* NiCuAl2 in Imm2: DFT (PBE) atomic volume 13.1 A^3/atom
* rhombohedral BaTiO3 in R3m, +1.6% uniaxial strain along [0001]: DFT (PBE) atomic volume 13.7 A^3/atom; vs experiment: unstrained BaTiO3 (R3m): volume = 12.84 Å³/atom (diffraction)
* zinc-blende ZnSe in F-43m: r2SCAN meta-GGA atomic volume 22.7 A^3/atom; vs experiment: volume = 22.76 Å³/atom (diffraction)
* GaBiO4 in P3_121, -3% (0001) biaxial strain: SevenNet-l3i5+D3(BJ) (machine-learned potential) atomic volume 14.5 A^3/atom
* BiTaS4 in Cmmm: AM05 atomic volume 24.4 A^3/atom
* 4H-carbon: PET-OMat-S (machine-learned potential) atomic volume 5.7 A^3/atom; vs experiment: C (Fd-3m): volume = 5.67 Å³/atom (diffraction)
* AuGaF4 in Cmmm: DFT-LDA atomic volume 13.7 A^3/atom
* Mg2Cu3Au in R-3m: SevenNet-0 (machine-learned potential) atomic volume 15.6 A^3/atom
* TaNbC2 in P-3m1: MACE-MPA-0 (machine-learned potential) atomic volume 11.3 A^3/atom
* hexagonal diamond elemental tin in P6_3/mmc: PBE+D3(BJ) atomic volume 35.4 A^3/atom; vs experiment: Sn (I41/amd): volume = 27.06 Å³/atom (298 K, diffraction)
* Cd5ZnSSe5 in Pm: RPBE atomic volume 28.9 A^3/atom
* HfRuSi in P-62m: r2SCAN meta-GGA atomic volume 15.5 A^3/atom
* La4TeS3O4 in Cm, +1% (100) biaxial strain: DFT (PBE) atomic volume 21.0 A^3/atom
* Pb2MgH6 in I4/mmm: DFT (PBEsol) atomic volume 11.8 A^3/atom
* ordered Hf0.5Zr0.5WMo in Imm2, at 9 gigapascals: r2SCAN meta-GGA atomic volume 17.5 A^3/atom
* InGaAl4As6 in P3m1: GFN1-xTB (tight binding) atomic volume 22.7 A^3/atom